{"formula": "B20 CoSi", "sg": "P213", "xc": "GFN1-xTB (tight binding)", "volume per atom [Å³ per atom]": 11.5}
{"formula": "GeZnO2", "sg": "#166", "xc": "PBE0", "theoretical minimum direct band gap [eV]": 2.067}
{"formula": "NbP", "sg": "#187", "case": "fixed MoP cell", "xc": "GGA-PBE", "remark": "without LO-TO splitting", "highest optical phonon frequency at Γ [1/cm]": 417, "measured": "unstrained NbP (non-centrosymmetric body-centred tetragonal (NbAs type), I41md): highest zone-centre phonon 389.2 cm⁻¹ (single crystal, 300 K, polarized micro-Raman)"}
{"formula": "Sr2ZrHfO6", "sg": "P4/mmm", "case": "on the lattice of Sr2ZrTiO6", "xc": "GGA-PBE", "mean nearest-neighbour distance [angstrom]": 2.196, "average of the 6 shortest interatomic distances from the Hf site [angstrom]": 2.030}